Calculated properties

Compound	Symmetry	System	Functional	Remark	Result	expt.
SrCaCo2O5	Pmmm	-0.8% biaxial strain in the (001) plane	DFT-PBEsol	-	volume 11.4 Å³/atom	-
iron trigallide (FeGa₃)	P4₂/mnm, no. 136	-	DFT (LDA)	-	computed band gap 0.43 eV	-
Co3Ni4Cu3	P3m1	-1% biaxial strain in the (0001) plane	DFT-r2SCAN	-	volume 10.7 Å³/atom	-
lanthanum nitride (LaN)	Fm3̄m, no. 225	in the unit cell of TmN	SevenNet-l3i5 (machine-learned potential)	-	elastic constant C11 460.6 GPa; elastic constant C12 104.5 GPa; elastic constant C44 -10.45 GPa	-
ordered InP₀.₂₅As₀.₇₅	Pmm2, no. 25	-	DFT-PBEsol	-	shear modulus (Hill average) 27.02 GPa; Young's modulus (Hill average) 70.16 GPa; Poisson's ratio (Hill average) 0.298; Vickers hardness (empirical estimate) 4.080 GPa; longitudinal speed of sound in a polycrystal 4.176 km/s; transverse speed of sound in a polycrystal 2.239 km/s	-
TlBr	-	sheet	DFT-r2SCAN	-	ionization energy 5.59 eV	-
GeSi5	Pmma	-	HSE06@PBE	-	computed smallest direct gap 1.271 eV	-
ZrTa₂C₃	C2/c, no. 15	-	DFT-r2SCAN	-	density of states within about 0.4 eV of the Fermi level 0.273 states/eV per atom	-
rutile tungsten dioxide	P4₂/mnm, no. 136	-	DFT-PBE	-	energy of formation -1.86 eV/atom	WO2 (P21/c): formation enthalpy -570.66 kJ/mol (298 K)
ordered AlSe₀.₅S₀.₅	R3m, no. 160	pressurized to 1.5 GPa	PBE+D3(BJ)	-	lattice constant a 3.607 Å; lattice constant c 46.71 Å; density 3.123 g/cm³; mean distance to the nearest neighbour 2.369 Å; shortest distance from Se to its first shell of neighbours 2.414 Å; longest distance from Se to its first shell of neighbours 2.414 Å	-
W3MoO12	I4mm	+1% biaxial strain in the (001) plane, other dimensions held	DFT-PBEsol	-	mean distance to the nearest neighbour 1.836 Å; shortest distance from W to its first shell of neighbours 1.756 Å; longest distance from W to its first shell of neighbours 1.919 Å	-
WSSe	-	sheet, +3% uniaxial strain in its plane, at right angles to a shortest lattice vector, other dimensions held	GFN1-xTB (tight binding)	without LO-TO splitting	top optical phonon 404 cm-1	-
BaPbSn₂O₆	Amm2, no. 38	-	DFT-PBEsol	-	lattice constant a 8.205 Å; lattice constant b 5.802 Å; lattice constant c 5.839 Å; density 8.100 g/cm³; mean distance to the nearest neighbour 2.162 Å	-
La₂PbHfO₆	R3̄, no. 148	-	PET-MAD-S 1.6 (machine-learned potential)	-	volume 16.1 Å³/atom	-
WHfS2Te2	P-6m2	-	rev-vdW-DF2	-	volume 23.4 Å³/atom	-
ordered NbAs₀.₅P₀.₅	Imm2, no. 44	-0.5% axial strain in the [100] direction	DFT-PBE	-	lowest optical phonon at the zone centre (negative if imaginary) 155.2 cm⁻¹	-
Li₂CoCl₄	Cmmm, no. 65	-4.5% equibiaxial strain in (001)	DFT-PBE	-	net moment 0.43 μB/atom	unstrained Li2CoCl4 (Cmmm): saturation moment per atom 0.34 μB (powder, in a saturating field, 2.5 K, SQUID magnetisation at 70 kOe)
IrCo2NiAl4	Pmmm	-0.75% biaxial strain in the (001) plane	DFT-r2SCAN	doubtful	energy relative to the unstrained cell 1.317 meV/atom; mean in-plane stress, positive in tension -2.256 GPa	-
ordered In₀.₅Ga₀.₅Se₀.₅Te₀.₅	Cm, no. 8	-	HSE06@PBE	-	computed band gap 0.66 eV	-
MnCoNi₆	P4/mmm, no. 123	-	MEAM (force field)	-	volume 11.1 Å³/atom	-
NiSi₃P₄	I4̄2m, no. 121	+4.5% axial strain in the [110] direction	DFT (LDA)	-	mean transverse strain -1.200 %	-
lithium barium fluoride (LiBaF₃)	Pm3̄m, no. 221	[110]–[001] shear strain: +4.5%	DFT (LDA)	-	computed band gap 6.46 eV	unstrained LiBaF3 (Pm-3m): band gap 9.8 eV
Mg₃Hf₂O₇	Cmc2₁, no. 36	+1.5% equibiaxial strain in (001)	MACE-MPA-0 (machine-learned potential)	-	energy relative to the unstrained cell 4.500 meV/atom; mean in-plane stress, positive in tension 4.100 GPa	-
Si₄C₃Ge	R3m, no. 160	-	rev-vdW-DF2	-	energy of formation 0.03 eV/atom	-
Sn₄SOSeTe	Pm, no. 6	-	rev-vdW-DF2	doubtful: the gap is so narrow that the bands may be inverted	hole mass (harmonic mean over directions) 0.421 m_e	-
AlB₅N₆	P6̄2m, no. 189	-3% axial strain in the [11̄00] direction	PBE+D3(BJ)	-	volume 9.3 Å³/atom	-
Li2PbWO6	P4/m	-	DFT-r2SCAN	-	computed smallest direct gap 0.524 eV	-
PCoO3	P4mm	at 5 GPa	PBE+rVV10L+U	-	density of states within about 0.2 eV of the Fermi level 0.067 states/eV per atom	-
ordered In₀.₂₅Ga₀.₅Al₀.₂₅As	Cm, no. 8	in the unit cell of InGa₂AlP₄	DFT-PBE	-	mean electron mass 0.08 m_e	-
BAlNP	R3m, no. 160	-	HSE06@PBE	-	computed smallest direct gap 2.517 eV	-
MnFePdNi₅	P4/mmm, no. 123	-1.6% equibiaxial strain in (100)	DFT-PBEsol	-	lattice constant c 6.965 Å; density 9.486 g/cm³; mean distance to the nearest neighbour 2.439 Å; shortest distance from Mn to its first shell of neighbours 2.534 Å; longest distance from Mn to its first shell of neighbours 2.592 Å; strain normal to the (100) plane 1.743 %	-
zinc blende Si₀.₅Ge₀.₅	F4̄3m, no. 216	+1.5% (001) biaxial strain, out-of-plane dimension fixed	GLLB-SC	doubtful: the result may have an error that comes from the set-up or the analysis	mean electron mass 0.29 m_e	-